{"compound": "triclinic O2BiF6", "space_group": "P-1", "method": "r2SCAN+rVV10 and HSE06", "electronic permittivity": 2.72, "ionic permittivity": 4.80, "refractive index": 1.65, "birefringence": 0.301, "reflectance below the gap": 0.060, "electronic polarisability [Å³ per formula unit]": 10.5}
{"compound": "monoclinic As2Te2O9", "space_group": "Cc", "method": "HSE06 hybrid DFT", "electronic permittivity": 3.79, "refractive index": 1.95, "birefringence": 0.145, "reflectance below the gap": 0.103, "electronic polarisability [Å³ per formula unit]": 21.6}
{"compound": "monoclinic Sr2SiO4", "method": "HSE06 hybrid DFT", "electronic permittivity": 2.97, "refractive index": 1.72, "birefringence": 0.027, "reflectance below the gap": 0.071, "electronic polarisability [Å³ per formula unit]": 9.27, "measured": "refractive index = 1.752 (at 656 nm, greatest principal value, dispersion immersion method)"}
{"compound": "Hg2WO4", "space_group": "C2/c", "method": "r2SCAN meta-GGA", "electronic permittivity": 5.66, "ionic permittivity": 10.3, "refractive index": 2.38, "birefringence": 0.521, "reflectance below the gap": 0.167, "electronic polarisability [Å³ per formula unit]": 16.7}
{"compound": "CuInSiSe4", "space_group": "I-4", "method": "HSE06 hybrid DFT", "electronic permittivity": 6.77, "refractive index": 2.60, "birefringence": 0.002, "reflectance below the gap": 0.198, "electronic polarisability [Å³ per formula unit]": 27.1}
{"compound": "tetragonal CrCaSi4O10", "space_group": "P4/ncc", "method": "HSE06 hybrid DFT", "electronic permittivity": 2.61, "refractive index": 1.61, "birefringence": 0.015, "reflectance below the gap": 0.055, "electronic polarisability [Å³ per formula unit]": 17.2}
{"compound": "hexagonal PrBr3", "space_group": "P6_3/m", "method": "r2SCAN and r2SCAN+rVV10", "electronic permittivity": 4.27, "ionic permittivity": 4.35, "refractive index": 2.07, "birefringence": 0.087, "reflectance below the gap": 0.121, "electronic polarisability [Å³ per formula unit]": 15.1}
{"compound": "monoclinic Ag2SeF6", "space_group": "C2/m", "method": "HSE06 hybrid DFT", "electronic permittivity": 3.03, "refractive index": 1.74, "birefringence": 0.064, "reflectance below the gap": 0.073, "electronic polarisability [Å³ per formula unit]": 12.7}
{"compound": "triclinic CuCdCl4·4H2O", "space_group": "P-1", "method": "r2SCAN+rVV10 and HSE06", "electronic permittivity": 2.93, "ionic permittivity": 3.29, "refractive index": 1.71, "birefringence": 0.149, "reflectance below the gap": 0.069, "electronic polarisability [Å³ per formula unit]": 20.6}
{"compound": "Er2CuB4O10", "space_group": "P21/c", "method": "HSE06 hybrid DFT", "electronic permittivity": 3.46, "refractive index": 1.86, "birefringence": 0.053, "reflectance below the gap": 0.090, "electronic polarisability [Å³ per formula unit]": 16.3}
{"compound": "monoclinic Fe4O9P2", "space_group": "P2_1/c", "method": "HSE06 hybrid DFT", "electronic permittivity": 3.28, "refractive index": 1.81, "birefringence": 0.009, "reflectance below the gap": 0.083, "electronic polarisability [Å³ per formula unit]": 17.4}
{"compound": "Ba2ZrMoO6", "space_group": "I4/mmm", "method": "r2SCAN+U and HSE06", "electronic permittivity": 5.10, "ionic permittivity": 27.7, "refractive index": 2.26, "birefringence": 0.007, "reflectance below the gap": 0.149, "electronic polarisability [Å³ per formula unit]": 19.6}
{"compound": "monoclinic CoP2O6", "space_group": "C2/c", "method": "HSE06 hybrid DFT", "electronic permittivity": 2.67, "refractive index": 1.63, "birefringence": 0.019, "reflectance below the gap": 0.058, "electronic polarisability [Å³ per formula unit]": 9.16}
{"compound": "monoclinic Fe2Cu2Ge4O13", "space_group": "P2_1/m", "method": "r2SCAN+U and HSE06", "electronic permittivity": 3.72, "ionic permittivity": 5.44, "refractive index": 1.93, "birefringence": 0.135, "reflectance below the gap": 0.101, "electronic polarisability [Å³ per formula unit]": 28.5}
{"compound": "CaFeSi2O6", "space_group": "C2/c", "method": "HSE06 hybrid DFT", "electronic permittivity": 3.00, "refractive index": 1.73, "birefringence": 0.029, "reflectance below the gap": 0.072, "electronic polarisability [Å³ per formula unit]": 10.8, "measured": "refractive index = 1.73 (hedenbergite (clinopyroxene), at 589 nm, anisotropic crystal), size of the birefringence = 0.027 (hedenbergite, at 589 nm)"}
{"compound": "monoclinic Ga2CuCaBa2F14", "space_group": "C2/c", "method": "r2SCAN and HSE06", "electronic permittivity": 2.27, "ionic permittivity": 6.78, "refractive index": 1.51, "birefringence": 0.009, "reflectance below the gap": 0.041, "electronic polarisability [Å³ per formula unit]": 19.1}
{"compound": "Ba5Nb2O9(O2)", "space_group": "C2/c", "method": "HSE06 hybrid DFT", "electronic permittivity": 3.83, "refractive index": 1.96, "birefringence": 0.036, "reflectance below the gap": 0.105, "electronic polarisability [Å³ per formula unit]": 33.8}
{"compound": "GdWO4Cl", "space_group": "C2/m", "method": "HSE06 hybrid DFT", "electronic permittivity": 3.26, "refractive index": 1.81, "birefringence": 0.098, "reflectance below the gap": 0.082, "electronic polarisability [Å³ per formula unit]": 12.9}
{"compound": "tetragonal CoCs3Cl5", "space_group": "I4/mcm", "method": "HSE06 hybrid DFT", "electronic permittivity": 2.62, "refractive index": 1.62, "birefringence": 0.005, "reflectance below the gap": 0.056, "electronic polarisability [Å³ per formula unit]": 25.0}
{"compound": "triclinic CuS2O7", "space_group": "P-1", "method": "HSE06 hybrid DFT", "electronic permittivity": 2.47, "refractive index": 1.57, "birefringence": 0.086, "reflectance below the gap": 0.050, "electronic polarisability [Å³ per formula unit]": 10.7}
{"compound": "melilite-type MgCa2Ge2O7", "method": "HSE06 hybrid DFT", "electronic permittivity": 2.85, "refractive index": 1.69, "birefringence": 0.027, "reflectance below the gap": 0.066, "electronic polarisability [Å³ per formula unit]": 14.9}
{"compound": "KSeCN", "space_group": "P21/c", "method": "HSE06 hybrid DFT", "electronic permittivity": 2.77, "refractive index": 1.66, "birefringence": 0.183, "reflectance below the gap": 0.062, "electronic polarisability [Å³ per formula unit]": 8.24}
{"compound": "orthorhombic Cd4TeSe3", "space_group": "Pmm2", "method": "r2SCAN and r2SCAN+rVV10", "electronic permittivity": 6.85, "ionic permittivity": 3.33, "refractive index": 2.62, "birefringence": 0.008, "reflectance below the gap": 0.200, "electronic polarisability [Å³ per formula unit]": 37.7}
{"compound": "orthorhombic Bi2BaO6", "space_group": "Fddd", "method": "HSE06 hybrid DFT", "electronic permittivity": 3.85, "refractive index": 1.96, "birefringence": 0.101, "reflectance below the gap": 0.105, "electronic polarisability [Å³ per formula unit]": 18.2}